Simulation summary

zinc-blende CdS (F-43m), biaxially strained by -0.5% in the (110) plane | DFT-PBEsol | lowest optical phonon at the zone centre (negative if imaginary) 236.0 cm⁻¹ | mean lattice thermal conductivity at 300 K 14.87 W/(m K) | mean lattice thermal conductivity at 300 K with a single isotope of each element 15.69 W/(m K); vs experiment: unstrained CdS (P63mc): thermal conductivity 0.2 W/(cm K) (300 K)
vacancy-ordered double perovskite Cs2PbCl6 | hybrid DFT (HSE06) | volume 34 Å³/atom; vs experiment: volume 31.39 Å³/atom (diffraction)